[HSE06] CuGaBr4, two-dimensional structure: electron affinity = 4.6 eV
[PBEsol] yttrium(II) oxide (space group F-43m), (110) plane strained biaxially by -1%: mean atomic volume = 17 Å³ per atom
[PET-MAD-S 1.6 (machine-learned potential)] cadmium tetraphosphide (space group P21/c): mean atomic volume = 21 Å³ per atom; vs experiment: volume = 20.67 Å³/atom (diffraction)
[PBEsol] Ca2CoAg (space group P4/mmm), +2% (001) biaxial strain, out-of-plane dimension fixed: net magnetic moment μ = 0.2 Bohr magnetons per atom
[PET-MAD-S 1.6 (machine-learned potential)] Li2Zn3Te4 (space group P-43m): mean atomic volume = 27 Å³ per atom
[PET-MAD-S 1.6+D3(BJ) (machine-learned potential)] In3GaSe2S2 (space group P3m1), +4.5% biaxial strain in the (0001) plane, other dimensions held: energy relative to the unstrained structure = 32.07 meV per atom, mean in-plane normal stress in the tension-positive convention = 3.913 GPa
[r2SCAN] ordered PbHf0.5Ti0.5O3 (space group P4/mmm): a-axis lattice constant = 4.055 angstrom, c = 8.022 angstrom, D_calc = 9.274 g/cc, mean nearest-neighbour distance = 2.144 angstrom, smallest first-neighbour distance of titanium = 1.913 angstrom, distance from Ti to its farthest first-shell neighbor = 2.028 angstrom
[GFN1-xTB (tight binding)] In2GaP2As (space group P3m1): bulk elastic modulus = 64 GPa
[B3LYP] GaAlPSb (space group R3m): theoretical E_gap = 1.4 eV
[r2SCAN] CuGaW2O8 (space group P2), -3.6% strain along the [001] axis, no transverse cell relaxation: theoretical E_gap = 0.7 eV
[PBEsol] gallium monophosphide (space group R-3m), (11-20) plane strained biaxially by -0.5% (remark: without LO-TO splitting): highest optical phonon frequency at Γ = 464 cm-1; vs experiment: unstrained GaP (zinc blende, F-43m): highest zone-centre phonon = 367.3 cm⁻¹ (300 K, Raman scattering)
[r2SCAN] ZrBeSi (space group P63/mmc), (10-10) plane strained biaxially by +1.5% (remark: without LO-TO splitting): highest optical phonon frequency at Γ = 672 cm-1
[WC] cerium hexaboride (space group Pm-3m): maximum local spin moment = 0.525 Bohr magnetons; vs experiment: ordered moment = 0.7 μB (CaB6 type, for Ce, 1.3 K)
[PBE0@PBE] WTeMoO9 (space group P3m1), +4.5% shear strain between [0001] and [1-100]: theoretical minimum direct energy gap = 4.024 eV
[PBEsol] B1 gadolinium(III) nitride: D_calc = 9.525 g/cc, mean nearest-neighbour distance = 2.462 angstrom, a-axis lattice constant = 4.925 angstrom, ⟨dNN⟩ (Gd site, 6-fold coordination) = 2.462 angstrom; vs experiment: density = 9.1 g/cm³ (NaCl type), a = 4.974 Å
[PBE] Al6AsP2Sb3 (space group Cm), under uniaxial strain of +1.6% in the [001] direction: mean atomic volume = 26 Å³ per atom
[rev-vdW-DF2] PtMo3Se5Te3 (space group P3m1): mean atomic volume = 22 Å³ per atom
[PBE] ordered Hf0.5Ti0.5N (space group P4/mmm): density of states within about 0.2 eV of the Fermi energy = 0.427 states/eV per atom, ⟨vF⟩ = 7.103 10⁵ m/s
[WC] ordered MoSe0.5Te1.5, two-dimensional structure, uniaxial ε = -1% along the shortest lattice translation (remark: doubtful): electron affinity = 3.9 eV
[SevenNet-0 (machine-learned potential)] Hf2CoCu (space group P4/mmm): C44 = 22.63 GPa, Poisson's ratio from the Hill-averaged bulk and shear moduli = 0.427, vL (polycrystal) = 3.694 km/s, S-wave velocity of the polycrystalline material = 1.318 km/s, Debye temperature from elastic constants = 176.3 K
[PBE] ordered Sn0.5Si0.5O2 (space group Cmmm), (001) plane strained biaxially by -1%: wavenumber of the lowest-lying optical phonon at the Brillouin zone centre (negative if imaginary) = 136.7 cm-1, direction-averaged optical dielectric constant = 4.156
[PBE+D3] SnCdO2 (space group P4/nmm): mean atomic volume = 17 Å³ per atom
[r2SCAN] ordered Hf0.5Ti0.5Se2 (space group P21/m): effective mass of electrons = 0.44 m_0
[CHGNet 0.3.0 (machine-learned potential)] MgLa2TiO6 (space group P21/c), under uniaxial strain of +0.8% in the [100] direction: energy relative to the unstrained structure = 0.422 meV per atom, uniaxial stress σ (positive in tension) = 1.315 GPa
[GFN1-xTB (tight binding)] ordered W0.25Mo0.75S2 (space group Pmm2) (remark: doubtful: it relaxed to a cell whose proportions differ from the given one's by over 8%): effective mass of electrons = 0.83 m_0
[LDA] SnGe2O6 (space group C222): effective mass of electrons = 0.40 m_0
[r2SCAN] Mg3GaAlO6 (space group R3m), +1.5% strain along the [0001] axis, no transverse cell relaxation: energy relative to the unstrained structure = 2.048 meV per atom, uniaxial stress σ (positive in tension) = 4.014 GPa
[vdW-DF-C09] nickelous bromide (space group R-3m): wavenumber of the lowest-lying optical phonon at the Brillouin zone centre (negative if imaginary) = 109.5 cm-1
[r2SCAN] Ti3Al5 (space group Pmmm), under uniaxial strain of -2% in the [100] direction: theoretical E_gap = 0.0 eV
[r²SCAN0] ordered ZnS0.25Se0.25Te0.5 (space group P-42m): theoretical E_gap = 2.9 eV
[mBJ] Zn8S7Se (space group P3m1), at 20 GPa: effective mass of electrons = 0.51 m_0
[r2SCAN] Ni2AgSn (space group Fm-3m), +2.4% biaxial strain in the (111) plane: DOS at EF = 0.553 states/eV per atom, ⟨vF⟩ = 6.401 10⁵ m/s, energy relative to the unstrained structure = 13.46 meV per atom, mean in-plane normal stress in the tension-positive convention = 6.024 GPa